formula & space group & case & functional & result & experiment \\
\hline
MnSe & P6$_{3}$/mmc & +1% strain applied along the [0001] axis & DFT (PBEsol) & largest atomic spin magnetic moment 3.862 μB; ΔE vs. the undeformed cell 0.495 meV per atom; uniaxial stress σ (positive in tension) 1.006 GPa & - \\
ordered MnPS$_{1.5}$Se$_{1.5}$ & Cm & -1.5% biaxial strain parallel to (001), zero out-of-plane strain & PBE0 & largest atomic spin magnetic moment 4.428 μB & unstrained MnPS1.5Se1.5 (alloy, layered rhombohedral, MnPSe3 type, R-3): ordered moment 4.37 μB (for Mn, 15 K, neutron magnetic PDF) \\